DFT results

Within r²SCAN+U, monoclinic SnV2O5 (space group C2/c, no. 15) is found to have a total magnetic moment per atom of 0.50 μB per atom. triclinic Ag2TeO2 (space group P-1, no. 2) was studied in r²SCAN+rVV10, where its cell volume per atom equals 16.5 A^3/atom. Within r²SCAN+rVV10, monoclinic Hg2GeBi4 (space group P21/m, no. 11) is found to have a formation energy of 0.04 eV atom⁻¹. Within r2SCAN, trigonal Ta21Os8C18 (space group P-3, no. 147) is found to have a formation energy of -0.51 eV atom⁻¹. Within r²SCAN+rVV10, orthorhombic ScMoSbO6 (space group Pbca, no. 61) is found to have a calculated lowest direct bandgap of 2.60 eV. Within PBEsol, tetragonal Mn2FeS3 (space group P4/nmm, no. 129) is found to have a total magnetic moment per atom of 0.00 μB per atom. Within r2SCAN, monoclinic Y5Si2 (space group C2/c, no. 15) is found to have a calculated band gap of 0.00 eV. Within r2SCAN, tetragonal Fe2Ni (space group I4/mmm, no. 139) is found to have a compression modulus of 181 GPa. Experiment gives Fe2Ni (alloy, Fm-3m) a bulk modulus of 101.6 GPa (298 K, adiabatic). monoclinic Ag2OF (space group P21/c, no. 14) was studied in r2SCAN, where its calculated density equals 7.40 g/cm^3, its decomposition energy (negative if stable) equals 21 meV/atom and its cohesive energy equals 3.00 eV atom⁻¹. Within PBEsol+DMFT at 600 K with a fixed double counting, paramagnetic, hexagonal Cr4GaC2As (space group P63/mmc, no. 194) (double counting: fixed, bands: pbesol, kelvin: 600) is found to have a DMFT spectral gap in the paramagnetic state of 0.0 eV, a DMFT quasiparticle mass enhancement m*/mb of 1.74, a DMFT electronic specific heat coefficient per formula unit of 34.1 mJ/(mol K²), a largest PM-state long-lived site magnetic moment along one axis calculated with DMFT of 0.86 μ_B and a largest unscreened (instantaneous) local moment along one axis within DMFT of 2.17 μ_B. Within r²SCAN+rVV10, triclinic ZrRuF8 (space group P-1, no. 2) (without spin polarization) is found to have a calculated density of 4.38 g/cm^3, a cohesive energy of 4.87 eV atom⁻¹ and a DOS at EF of 1.026 per eV per atom. tetragonal Co5AlSi2 (space group P4/mmm, no. 123) was studied in PBEsol, where its compression modulus equals 226 GPa. Hf2Ni5N (space group Cmcm) was studied in r2SCAN, where its formation energy equals -0.67 eV atom⁻¹. hexagonal Cr5Si3 was studied in r2SCAN, where its total magnetic moment per atom equals 0.34 μB per atom. NaBaTaReO6 (space group F-43m) was studied in r2SCAN, where its formation energy equals -2.58 eV atom⁻¹. beta-brass (CuZn) (space group Pm-3m, no. 221) was studied in r2SCAN, where its modulus of rigidity equals 40.1 GPa and its modulus of elasticity equals 110 GPa. Measurements on it find a shear modulus of 36.9 GPa (298 K, Hill average of single-crystal elastic constants, ultrasonic). Measurements on CuZn (bcc) find a Young's modulus of 98.067 GPa (polycrystal). Within r2SCAN, cubic Cu23BeAl8 (space group Fm-3m, no. 225) is found to have a cell volume per atom of 12.0 A^3/atom. monoclinic SrSc2SiO6 (space group P21/c, no. 14) was studied in r2SCAN, where its calculated density equals 3.88 g/cm^3, its decomposition energy (negative if stable) equals 90 meV/atom and its cohesive energy equals 6.63 eV atom⁻¹. Within HSE06, orthorhombic KSiON (space group Ima2, no. 46) is found to have a calculated lowest direct bandgap of 4.69 eV. Within r2SCAN, rhombohedral ordered Ba0.4Sr0.6O (space group R-3m, no. 166) is found to have a formation energy of -2.87 eV atom⁻¹. A (10-1) slab of monoclinic K3SnOF5 (space group P21, no. 4) was studied in r2SCAN, where its VBM depth below vacuum equals 4.51 eV. Within r²SCAN+rVV10, monoclinic Bi2CrSbS6 (space group P21/m, no. 11) is found to have a formation energy of -0.56 eV atom⁻¹. Within r2SCAN, orthorhombic NiPdAu (space group Cmcm, no. 63) is found to have a cell volume per atom of 14.5 A^3/atom. MgTaO (space group R-3m) was studied in r2SCAN, where its formation energy equals -1.70 eV atom⁻¹. NaIn4As3 (space group P-3m1) was studied in r²SCAN+rVV10, where its calculated density equals 5.30 g/cm^3, its decomposition energy (negative if stable) equals 67 meV/atom, its cohesive energy equals 2.90 eV atom⁻¹ and its DOS at EF equals 0.12 per eV per atom. The (10-11) surface of Ti3SiC2 (space group P63/mmc) was studied in r2SCAN, where its γ_surf equals 2.32 J/m^2. Within r²SCAN+rVV10, monoclinic NH4CrI3 (space group Cc, no. 9) is found to have a largest local moment of 3.67 μ_B, a saturation magnetization of 0.00 T and an energy by which FM order is favored over the best competing order of -11 meV per magnetic atom. cubic NaLiMg2P2 (space group F-43m, no. 216) was studied in r²SCANh, where its calculated lowest direct bandgap equals 2.44 eV, its calculated density equals 2.00 g/cm^3 and its decomposition energy (negative if stable) equals 65 meV/atom. orthorhombic Sm2MgO4 (space group Pbam, no. 55) was studied in r²SCANh (remark: 4f moments left out), where its total magnetic moment per atom equals 0.00 μB per atom. Within HSE06, trigonal Mg3Nb6O11 (space group P-3m1, no. 164) is found to have a calculated lowest direct bandgap of 1.69 eV. Within r²SCAN+U, monoclinic NiVO(AsO4) (space group C2/c, no. 15) is found to have a transport spin polarization for the optimal current direction of 0.00 %, a largest altermagnetic splitting between spin-up and spin-down bands of 0.00 eV, an average AM spin splitting of 0.000 eV and an altermagnetic (AM) stabilisation energy ΔE = min(E_non-AM) − min(EAM) of -10.9 meV per magnetic atom. Within r²SCAN+rVV10, cubic ZnNi3S4 (space group Pm-3n, no. 223) is found to have a total magnetic moment per atom of 0.00 μB per atom.